With HSE, we obtain for a Ca dopant on a vanadium site in zircon-type ScVO4 (substitution level 1/8) a theoretical maximum gap around the Fermi energy of 2.351 eV, a theoretical energy separation between the highest filled and lowest empty states of 2.351 eV, a total spin moment per cell of 3 Bohr magnetons and a maximum local spin moment of 0.858 Bohr magnetons. In experiments on undoped ScVO4 (I41/amd), the optical gap is 3.49 eV (77 K, lowest band of the luminescence excitation spectrum).